According to vdW-DF-cx, covellite CuS (P6₃/mmc) has a net magnetic moment of 0.00 μB per atom.
According to RPBE, L12 Cu₃Au (Pm3̄m) has a volume of 14.0 Å³ per atom. In the lab, it shows a volume of 13.08 Å³/atom (diffraction).